Calculated properties

Formula & Symmetry & Case & Functional & Remark & Volume [Å³ per atom] & observed \\
\hline
C40 VSi2 & P6222 & +2% uniaxial strain along [0001] & PBEsol & - & 13 & unstrained VSi2 (P6422): volume = 12.82 Å³/atom (diffraction) \\
PbSn$_2$ZnSe$_4$ & P4mm & - & PBEsol & - & 25 & - \\
rock-salt ZnS & - & under biaxial strain of -2.4% in the (001) plane & LDA & - & 15 & unstrained ZnS (16-layer polytype, P63mc): volume = 19.78 Å³/atom (diffraction) \\
MoCo$_4$Pt & F$\bar{4}$3m & - & MACE-MPA-0 (machine-learned potential) & - & 12 & - \\
C$_6$FI$_2$N$_3$O$_6$ & C2 & uniaxial [001] strain of -1% & rVV10 & - & 16 & - \\
ordered Ba$_{0.5}$Sr$_{0.5}$GaF$_5$ & Imm2 & - & PBEsol & - & 16 & - \\
Y$_3$Ir & Cmcm & P = 4 GPa & PBEsol & - & 24 & - \\
Pd2Te & P63/mmc & - & PBEsol & - & 19 & - \\
ordered SnSe$_{0.75}$Te$_{0.25}$ & Cmmm & under biaxial strain of -2.4% in the (010) plane & PET-OMat-S (machine-learned potential) & - & 28 & - \\
MnRhCoSi & F-43m & - & MACE-MPA-0 (machine-learned potential) & - & 12 & - \\
ZnBeSeTe & P3m1 & - & SevenNet-l3i5 (machine-learned potential) & - & 23 & - \\
C$_5$H$_7$Br$_2$N$_5$ & Pnma & - & r2SCAN+D3(BJ)+SOC & - & 12 & - \\
Sc$_2$In$_3$AlN$_6$ & P3m1 & - & PBEsol & - & 11 & - \\
LaAgOSe & P4/nmm & - & PBEsol & - & 19 & - \\
BeHgZnCdS$_4$ & Cm & - & BEEF-vdW & - & 22 & - \\
C26H26S2 & P-1 & at 2 GPa & rVV10 & doubtful: the cell isn't fully relaxed & 8 & C26H26S2 (P-1) at ambient pressure: volume = 9.44 Å³/atom (120 K, diffraction) \\
RhCoRu$_2$Ni$_2$ & Cm & P = 8 GPa & PBEsol & - & 12 & - \\
LaRuPbSi & P2$_1$/m & uniaxial [010] strain of -1% & r²SCAN & - & 22 & - \\
CoPTe & P213 & - & HSE06 & - & 16 & - \\
Sc4Bi3Se & Cmmm & at 1.5 GPa & PET-OMAD-S (machine-learned potential) & - & 24 & - \\
In$_5$GaP$_3$Sb$_3$ & Pmm2 & - & r²SCAN & - & 29 & - \\
Ag$_4$In$_3$ & I4/mmm & - & SOGGA11 & - & 22 & - \\
Pr4Ni13B4 & Cmmm & - & PBE & - & 14 & - \\
C$_{12}$H$_4$I$_4$O$_2$S$_4$ & P$\bar{1}$ & P = 4.5 GPa & r2SCAN+D3(BJ) & - & 14 & C12H4I4O2S4 (P-1) at ambient pressure: volume = 17.76 Å³/atom (300 K, diffraction) \\
SrCoPdO$_6$ & P$\bar{3}$1c & - & CHGNet 0.3.0 (machine-learned potential) & - & 13 & - \\
ordered Cd$_{0.25}$Zn$_{0.75}$Se$_{0.5}$Te$_{0.5}$ & Pmm2 & - & optB88-vdW & - & 29 & - \\
rock-salt CaO & - & - & rVV10 & - & 14 & volume = 13.95 Å³/atom (298 K, diffraction) \\
ordered Hf$_{0.5}$Zr$_{0.5}$Al$_2$ & F$\bar{4}$3m & - & PET-OMAD-S (machine-learned potential) & - & 17 & - \\
RhNiAl & P3m1 & - & HSE06 & doubtful & 13 & - \\
ScAuPd$_4$ & F$\bar{4}$3m & - & PET-OMat-S (machine-learned potential) & - & 17 & - \\
CsCdInP$_2$ & C2/m & - & PET-MAD-S 1.6 (machine-learned potential) & - & 31 & - \\
Cu$_3$IrIn$_8$ & Pm$\bar{3}$m & P = 3 GPa & r2SCAN+SOC & - & 20 & - \\